First-principles data

| Compound | Symmetry | System | Method | Remark | Result | expt. |
|---|---|---|---|---|---|---|
| LiV3Os4 | Im-3m | - | DFT (r2SCAN) | - | magnetic moment per atom 0.00 μB/atom | - |
| AlRbF$_{4}$ | #127 | - | hybrid DFT (HSE06) | - | calculated bandgap 9.53 eV | - |
| NbTa$_{3}$ | #225 | - | DFT (r2SCAN) | - | density 14.62 g/cc; energy relative to competing phases 10 meV/atom; energy of cohesion 7.57 eV atom⁻¹; D(E$_{F}$) 1.27 per eV per atom | - |
| PdNi$_{6}$Co | #123 | - | DFT (r2SCAN) | - | μ_0M_s 0.88 T | - |
| Sn$_{3}$CdSr$_{5}$ | #193 | - | DFT (r2SCAN) | - | largest local moment 0.06 Bohr magnetons; μ_0M_s 0.02 T; absolute spin polarisation at the Fermi level 3 %; energy by which FM order is favored over the best competing order 0.3 meV per magnetic atom | - |
| MnB | #63 | transition: Curie | PBE linear response | - | Curie-Weiss temperature from linear response 972 K | MnB (Pnma): Curie-Weiss temperature = 579 K (from the paramagnetic susceptibility, on a polycrystal) |
| Pt$_{2}$Y$_{3}$ | #127 | - | DFT (r2SCAN) | - | V/N 23.8 Å3/atom | - |
| Gd$_{2}$CaN$_{2}$ | #129 | - | DFT (r2SCAN) | - | density 6.56 g/cc; energy relative to competing phases 59 meV/atom; energy of cohesion 5.30 eV atom⁻¹; D(E$_{F}$) 0.20 per eV per atom | - |
| Ta3VO6 | R-3 | - | DFT (PBE) | - | magnetic moment per atom 0.10 μB/atom | - |
| Fe$_{2}$Na$_{7}$O$_{6}$ | #11 | - | DFT (r2SCAN) | - | formation energy from the elements -1.54 eV atom⁻¹ | - |
| CdMg$_{5}$S$_{6}$ | #156 | - | r²SCANh | - | calculated E$_{g}$ (direct) 3.58 eV; density 2.56 g/cc; energy relative to competing phases 22 meV/atom | - |
| Ni$_{2}$La$_{2}$Ca$_{2}$O$_{7}$ | #12 | - | r²SCAN+U | - | largest local moment 1.52 Bohr magnetons; μ_0M_s 0.00 T; energy by which FM order is favored over the best competing order -119 meV per magnetic atom | - |
| layered LiVO2 | R-3m | - | r²SCAN+U+rVV10 | the magnetic order is undecided | magnetic moment per atom 0.00 μB/atom | - |
| AuPtLa | #44 | - | r²SCAN+rVV10 | - | formation energy from the elements -0.96 eV atom⁻¹ | - |
| Al$_{3}$ScY$_{2}$ | #194 | without spin polarization | DFT (r2SCAN) | - | formation energy from the elements -0.49 eV atom⁻¹ | - |
| NbBO$_{6}$Te | #7 | - | hybrid DFT (HSE06) | - | V/N 15.4 Å3/atom | - |